- NaCuTe [P-6m2]: r²SCAN+rVV10 average volume per atom 24.2 Å³ per atom [expt.: NaCuTe (P4/nmm): volume 22.73 Å³/atom (diffraction)]
- Ca₂TiO₄ [#55]: a calculation of effective masses (r²SCAN on HSE06's structure, without spin-orbit coupling) average hole effective mass (r2SCAN) 1.92 m₀, electron effective mass for density of states calculations 5.91 m₀, electron effective mass in the lightest direction 0.93 m₀, energy separation to the next conduction band at the CBM 0.00 eV, hole density-of-states effective mass 1.97 m₀, smallest principal effective mass of holes 1.25 m₀
- Na₂TiO₃ [#15]: DD-r²SCANH calculated energy band gap 7.01 eV
- Ti3SiC2 [P63/mmc]: r2SCAN meta-GGA inverse absorption coefficient α⁻¹ at 30.4 nm from time-dependent density functional theory 13.6 nm, inverse absorption coefficient α⁻¹ at 58.4 nm from time-dependent density functional theory 11.1 nm, R(30.4 nm) from TDDFT 0.78 %, R(58.4 nm) from TDDFT 15.2 %
- GaOF [#62]: r²SCAN+D4 average volume per atom 11.2 Å³ per atom
- NaCaTa₂O₆ [#65]: r²SCAN+rVV10 net magnetic moment μ 0.00 μ_B/atom
- NaCdBi [#216]: r2SCAN meta-GGA crystallographic density Dx 6.61 g/cm³, E_coh per atom 1.78 eV atom⁻¹, total density of states (TDOS) at EF 0.011 per eV per atom
- Ga₂AsSeCl [#31]: rev-vdW-DF2 net magnetic moment μ 0.00 μ_B/atom